Within TM, InFe$_{2}$Ti (P4/mmm, tetragonal) (up-up-down-down spin configuration) is found to have a density of states N(E) averaged over approximately E$_{F}$ ± 0.4 eV of 0.921 states/eV per atom and a maximum local spin moment of 0.616 Bohr magnetons.
Within optB88-vdW, Pt2RuAl4 (R3m) (remark: doubtful: the average over energy may be far from the value at the Fermi level itself, and can even change the other way) is found to have a density of states N(E) averaged over approximately E$_{F}$ ± 0.2 eV of 0.550 states/eV per atom.
Within B1WC, Sc$_{2}$O$_{3}$ (P6$_{3}$mc, hexagonal) (at p = 12 GPa) is found to have a strong-absorption onset (α = 10 μm⁻¹) of 3.668 eV, a reflectance R at λ = 589 nm of 14.97 %, a refractive index at 589 nm of 2.263, an optical extinction coefficient at a wavelength of 589 nm of 0.000, a refractive index at 193 nm of 2.843 and an optical extinction coefficient at a wavelength of 193 nm of 0.618. As measured, Sc2O3 (Ia-3) at ambient pressure has a refractive index of 1.9943 (single crystal, at 589.3 nm, small-prism refractometry).
Within r2SCAN meta-GGA, AlCr$_{2}$TiC$_{2}$ (P6$_{3}$/mmc, hexagonal) (at p = 20 GPa) is found to have a net magnetic moment μ of 0.39 Bohr magnetons per atom.